NpCu6Si2 in P4/mmm by DFT-r2SCAN (remark: the magnetic order is undecided) -> site magnetic moment (max.) 3.64 μB
Pd8H in F-43m by DFT-r2SCAN -> site magnetic moment (max.) 0.36 μB, saturation magnetization 0.21 T, absolute value of the spin polarization at E_F 59 %, E(lowest non-FM order) − E(FM) 4.2 meV per magnetic atom
RhPt2Zn in P2/m by DFT-r2SCAN (remark: the magnetic order is undecided) -> site magnetic moment (max.) 0.31 μB, saturation magnetization 0.08 T, absolute value of the spin polarization at E_F 3 %, E(lowest non-FM order) − E(FM) 0.1 meV per magnetic atom
Mn2SCl2 in P-3m1 by r2SCAN+rVV10 -> site magnetic moment (max.) 4.36 μB, saturation magnetization 0.00 T, E(lowest non-FM order) − E(FM) -62 meV per magnetic atom
UIr3B4 in P63/m by DFT-r2SCAN -> site magnetic moment (max.) 1.68 μB, saturation magnetization 0.00 T, absolute value of the spin polarization at E_F 0.0 %, E(lowest non-FM order) − E(FM) -35 meV per magnetic atom
CoCuGa in P4mm by DFT-r2SCAN -> site magnetic moment (max.) 1.59 μB, saturation magnetization 0.19 T, absolute value of the spin polarization at E_F 11 %
double perovskite Ba2NiMoO6 in Fm-3m by r2SCAN+U -> site magnetic moment (max.) 1.72 μB, saturation magnetization 0.00 T, E(lowest non-FM order) − E(FM) -14 meV per magnetic atom; vs experiment: ordered moment 2.04 μB (for Ni, neutron powder diffraction)
LaNi4Pb in F-43m by r2SCAN+rVV10 -> site magnetic moment (max.) 0.27 μB, saturation magnetization 0.12 T, absolute value of the spin polarization at E_F 5 %, E(lowest non-FM order) − E(FM) 4 meV per magnetic atom
LiGdPt2P2 in P-3m1 by DFT-r2SCAN -> site magnetic moment (max.) 7.04 μB, saturation magnetization 0.00 T, absolute value of the spin polarization at E_F 0.0 %, E(lowest non-FM order) − E(FM) -4 meV per magnetic atom
AgMgF4 in P2/m by DFT-r2SCAN (remark: the magnetic order is undecided) -> site magnetic moment (max.) 0.62 μB, saturation magnetization 0.15 T, E(lowest non-FM order) − E(FM) 0.0 meV per magnetic atom
RhIr2Pt2 in I4/mmm by DFT-r2SCAN -> site magnetic moment (max.) 0.61 μB, saturation magnetization 0.14 T, absolute value of the spin polarization at E_F 7 %, E(lowest non-FM order) − E(FM) 5 meV per magnetic atom
BaThSc2Si2 in P4/nmm by DFT-r2SCAN -> site magnetic moment (max.) 0.15 μB, saturation magnetization 0.04 T, absolute value of the spin polarization at E_F 47 %, E(lowest non-FM order) − E(FM) 5.4 meV per magnetic atom
MnPtGe in Pnma by DFT-r2SCAN -> site magnetic moment (max.) 4.15 μB, saturation magnetization 0.00 T, absolute value of the spin polarization at E_F 0.0 %, E(lowest non-FM order) − E(FM) -50 meV per magnetic atom; vs experiment: MnPtGe (P-62c): saturation moment per atom 1.1 μB (powder, 1.8 K, SQUID magnetometry)
Hf3Ta in Fm-3m by DFT-r2SCAN -> site magnetic moment (max.) 0.83 μB, saturation magnetization 0.02 T, absolute value of the spin polarization at E_F 38 %
Ba2NiF6 in I4/mmm by r2SCAN+U -> site magnetic moment (max.) 1.72 μB, saturation magnetization 0.00 T, E(lowest non-FM order) − E(FM) -49 meV per magnetic atom; vs experiment: ordered moment 1.9 μB (tetragonal, for Ni, 4.2 K)
PdHf2Te2 in I4/mmm by DFT-r2SCAN -> site magnetic moment (max.) 0.25 μB, saturation magnetization 0.00 T, absolute value of the spin polarization at E_F 0.0 %, E(lowest non-FM order) − E(FM) -4 meV per magnetic atom
Zr2TcCo in Fm-3m by DFT-r2SCAN -> site magnetic moment (max.) 1.37 μB, saturation magnetization 0.00 T, absolute value of the spin polarization at E_F 0.0 %, E(lowest non-FM order) − E(FM) -61.7 meV per magnetic atom
Ba4La2NiO8 in I4/mmm by DFT-r2SCAN -> site magnetic moment (max.) 1.50 μB, saturation magnetization 0.00 T, E(lowest non-FM order) − E(FM) -159 meV per magnetic atom
Hf2Pb2B in P-3m1 by DFT-r2SCAN -> site magnetic moment (max.) 0.09 μB, saturation magnetization 0.08 T, absolute value of the spin polarization at E_F 21 %
Gd2Ni4GaP3 in P4mm by DFT-r2SCAN -> site magnetic moment (max.) 7.08 μB, saturation magnetization 0.01 T, absolute value of the spin polarization at E_F 2 %, E(lowest non-FM order) − E(FM) -8 meV per magnetic atom
EuPb2As2 in P-3m1 by DFT-PBE -> site magnetic moment (max.) 6.74 μB, saturation magnetization 0.52 T, absolute value of the spin polarization at E_F 46 %, E(lowest non-FM order) − E(FM) 1 meV per magnetic atom
orthorhombic MnFeP by DFT-r2SCAN -> site magnetic moment (max.) 3.33 μB, saturation magnetization 1.34 T, absolute value of the spin polarization at E_F 15 %, E(lowest non-FM order) − E(FM) 15 meV per magnetic atom; vs experiment: ordered moment 2.6 μB (for Mn)
YNi4Sn2 in P42/mnm by DFT-r2SCAN (remark: the magnetic order is undecided) -> site magnetic moment (max.) 0.21 μB, saturation magnetization 0.09 T, absolute value of the spin polarization at E_F 17 %, E(lowest non-FM order) − E(FM) 2 meV per magnetic atom
NpTe2 in P4/nmm by DFT-r2SCAN -> site magnetic moment (max.) 3.89 μB, absolute value of the spin polarization at E_F 24 %